Computed values

| Compound | Space group | Case | Method | Remark | ω_max(Γ) [cm^-1] | lab value |
|---|---|---|---|---|---|---|
| Cd2SSe | P3m1 | - | LDA | without LO-TO splitting | 273 | - |
| titanium orthosilicate | P2, no. 3 | +3% uniaxial strain parallel to [001] | rigid-ion Morse (force field) | without LO-TO splitting | 1024 | - |
| NbHfN2 | P-6m2, no. 187 | -1% uniaxial strain parallel to [11-20] | PBEsol | without LO-TO splitting | 650 | - |
| ordered Ta0.75Nb0.25C | C2/m, no. 12 | - | PET-OMat-S (machine-learned potential) | without LO-TO splitting | 655 | - |
| ZnSnCd2O4 | Amm2, no. 38 | - | PBE+D3(BJ) | without LO-TO splitting | 447 | - |
| VSi4C4Sn | P3m1, no. 156 | - | PET-OMat-S (machine-learned potential) | without LO-TO splitting | 865 | - |
| ZnHgSeTe | R3m, no. 160 | +2.4% (0001) biaxial strain | PBEsol+D3(BJ) | without LO-TO splitting | 214 | - |
| MgCd3Hg3Te7 | R3m | - | PET-OMat-S (machine-learned potential) | without LO-TO splitting | 246 | - |
| YAlO3 | Imma | +1.5% uniaxial strain along [001] | PBEsol | without LO-TO splitting | 750 | - |
| ordered Ga0.5Al0.5N | R-3m, no. 166 | - | PBEsol | without LO-TO splitting | 683 | - |
| NiMo | P4/mmm, no. 123 | (001)-plane biaxial strain: +1.6%, cell clamped out of plane | PBEsol | without LO-TO splitting | 223 | - |
| ZnHgCdS3 | P3m1, no. 156 | - | MACE-MPA-0 (machine-learned potential) | without LO-TO splitting | 295 | - |
| B2 NiAl | Pm-3m | +0.8% biaxial strain in the (111) plane | EAM (force field) | without LO-TO splitting | 326 | - |
| Pt2Rh | P-3m1, no. 164 | (0001)-plane biaxial strain: +2.25%, cell clamped out of plane | PBE | without LO-TO splitting | 180 | - |
| HfZrSi2O8 | I-4m2 | - | LDA | without LO-TO splitting | 1026 | HfZrSi2O8 (alloy, I41/amd): highest zone-centre phonon 1014 cm⁻¹ (Raman spectroscopy) |
| BiTlI4 | Cmmm, no. 65 | - | PET-OMAD-S (machine-learned potential) | without LO-TO splitting | 118 | - |
| ordered Ga0.5Al0.5P | P-4m2, no. 115 | - | PBE+D3(BJ) | without LO-TO splitting | 440 | - |
| Co3Mn | Cmmm, no. 65 | - | MEAM (force field) | without LO-TO splitting | 261 | - |
| orthorhombic sodium chromate(VI) | - | - | PET-OMat-S (machine-learned potential) | without LO-TO splitting | 935 | - |
| B2 PdMg | - | +2% uniaxial strain parallel to [001] | PBEsol | without LO-TO splitting | 255 | - |
| ZnMg2S3 | Immm, no. 71 | - | PBE | without LO-TO splitting | 285 | - |
| L12 InAg3 | - | +1% uniaxial strain parallel to [001] | PBE | doubtful: the k-mesh, or the interpolation on it, may be too coarse; without LO-TO splitting | 141 | - |
| AlCuAgPt | Pmmm, no. 47 | - | EAM (force field) | doubtful: it relaxed to a cell whose proportions differ from the given one's by over 8%; without LO-TO splitting | 296 | - |
| Be4CdS5 | R3m, no. 160 | - | PET-OMAD-S (machine-learned potential) | without LO-TO splitting | 641 | - |
| ScWC2 | P63/mmc | - | PET-OMat-S (machine-learned potential) | without LO-TO splitting | 692 | - |
| PbVO3 | P4mm | - | PBEsol | without LO-TO splitting | 823 | highest zone-centre phonon 876 cm⁻¹ (powder, unpolarized Raman) |
| AgHf2 | I4/mmm, no. 139 | 1.5 GPa | PET-OMat-S (machine-learned potential) | without LO-TO splitting | 156 | - |
| Sn2CaSrO6 | P4/mmm, no. 123 | - | rigid-ion Morse (force field) | without LO-TO splitting | 783 | - |
| InBi | Fm-3m | - | PBE+D3 | without LO-TO splitting | 90 | - |
| SnZrBa2O6 | P4/mmm, no. 123 | 6 GPa | PBE | without LO-TO splitting | 757 | - |
| ZnCdSiGeO6 | R3, no. 146 | - | MACE-MPA-0 (machine-learned potential) | without LO-TO splitting | 706 | - |
| carborundum | P-6m2, no. 187 | - | r2SCAN+rVV10 | without LO-TO splitting | 1025 | SiC (3C (zinc blende), F-43m): highest zone-centre phonon 797.5 cm⁻¹ (292 K, FTIR reflectance) |